compound, space group, case, method, remark, result, expt.
LaY₃Ge₂I₄, "Pm, no. 6", -, PET-OMAD-S+D3(BJ) (machine-learned potential), -, GH 15.37 GPa; VRH Young's modulus 39.72 GPa; highest Γ-point phonon frequency of the simulation cell 209.5 1/cm; mixing energy relative to La₂GeI₂ and Y₂GeI₂ in the R3̄m structure 8.669 meV atom⁻¹; Poisson's ratio from the Hill-averaged bulk and shear moduli 0.292, -
NaCl-type MgTe, -, "(1 1 0) face, 16.7 Å thick", DFT (PBEsol), -, electron affinity χ 4.32 eV, -
Y₂O₃, "R3̄c, no. 167", -, DFT (PBE), -, lattice parameter a 5.805 Å; unit-cell parameter c 15.19 Å; density 5.075 g/cm^3; mean nearest-neighbor separation 2.245 Å; closest atom–atom distance 2.245 Å, "Y2O3 (cubic, Ia-3): density 5 g/cm³"
Zr2SnPtS8, C2/m, -, PBE+D3(BJ), -, mixing energy relative to ZrPtS₄ and ZrSnS₄ in the P2/m structure 3.731 meV atom⁻¹, -
Ta3Ge2Si4, C2, "(001) surface, 20.0 Å film", PW91, doubtful: it includes the strain energy of another functional's geometry, surface energy σ 1.91 J/m², -
rhombohedral WS₂, -, "isolated sheet, 3-layer", LDA+SOC, doubtful, IP 5.32 eV, "WS2 (R3m): ionisation energy 5.74 eV (film, 1 layer)"
In3GaSe3S, P3m1, "neutral H interstitial, 32-atom cell, from the pure elements", r2SCAN+D4, doubtful: it includes the strain energy of another functional's geometry, defect formation enthalpy ΔHf 1.40 eV, -
SnGeSb₂Te₅, "Cm, no. 8", "(0 1 0) face, 6.1 Å thick", HSE06 hybrid DFT, -, electron affinity χ 3.70 eV, -
Ga₃Al₅Sb₂As₆, "Cm, no. 8", -, TPSS, doubtful: it includes the strain energy of another functional's geometry, mixing energy relative to Ga₃Al₅Sb₈ and Ga₃Al₅As₈ in the Cm structure 16.70 meV atom⁻¹, -
ordered W₀.₅Mo₀.₅O₃, "Pmn2₁, no. 31", -, rev-vdW-DF2, -, lattice parameter a 3.739 Å; length of lattice vector b 14.19 Å; unit-cell parameter c 3.842 Å; density 6.123 g/cm^3; mean nearest-neighbor separation 1.788 Å; average layer-to-layer distance 7.096 Å, -
Ag₃In₄Sb, "Pm, no. 6", "lead substituting for silver (next to 1 Ag and 6 In), x_Pb = 16.7%", DFT-LDA, -, density of electronic states g(E) within roughly 0.4 eV on either side of the Fermi level 0.384 states/eV per atom, -
vacancy-ordered double perovskite Cs2PbCl6, Fm-3m, "(111) surface, 6.3 Å film", RPBE+D3(BJ), -, computed energy gap 1.69 eV, -
MgZnSnGeO₆, "R3, no. 146", -, DFT (PBEsol), -, "speed of sound (shear waves, polycrystal) 3.575 km/s; elastic Debye temperature θD 541.8 K", -
Ga₃AlPAs₃, "R3m, no. 160", "(112̄0) face, 9.9 Å thick", DFT-LDA, -, IP 5.18 eV, -
CuZnO₂, "P3m1, no. 156", -, r2SCAN meta-GGA, -, lattice parameter a 3.193 Å; unit-cell parameter c 5.258 Å, -
ordered PtGe₀.₅Si₀.₅, "Pmma, no. 51", "(1 0 0) face, 7.3 Å thick", r2SCAN meta-GGA, -, density of electronic states g(E) within roughly 0.2 eV on either side of the Fermi level 0.241 states/eV per atom, -
rhombohedral graphite (C), R-3m, "sheet, 3 layers", DFT-LDA, -, work function Φ 4.46 eV, "C (graphene, P63/mmc): work function 4.34 eV (monolayer, film)"
β-Ga2O3, C2/m, "(100) surface, 18.2 Å film", PBE0@PBE, -, electron affinity χ 4.33 eV, "electron affinity 4 eV (single crystal, (100) face, photoemission spectroscopy)"
Fe₃GaO₆, "R3, no. 146", -, DFT (PBE), doubtful, computed maximum bandgap in the neighbourhood of the Fermi energy 0.566 eV; computed energy gap between occupied and unoccupied states 0.566 eV, -
LiOH, P4/nmm, "sheet, 2 layers", r2SCAN+D3(BJ), -, electron affinity χ 0.64 eV, -
3R-MoTe₂, "R3m, no. 160", -, PET-MAD-S 1.6 (machine-learned potential), doubtful: it includes the strain energy of another functional's geometry, ΔEf -0.31 eV per atom, "MoTe2 (P21/m): formation enthalpy -84 kJ/mol (powder, 298.15 K, quoted from O'Hare and Hope)"
PtSeTe, "P3m1, no. 156", -, DFT (PBEsol), -, density of electronic states g(E) within roughly 0.4 eV on either side of the Fermi level 0.343 states/eV per atom, -
Cu4OSe, P-43m, -, MACE-MPA-0 (machine-learned potential), -, cell volume per atom 17.7 A^3/atom, -
A15 V₃Al, -, -, DFT (PBEsol), doubtful, density of electronic states g(E) within roughly 0.4 eV on either side of the Fermi level 1.480 states/eV per atom; spin polarization near EF -3.90 %, -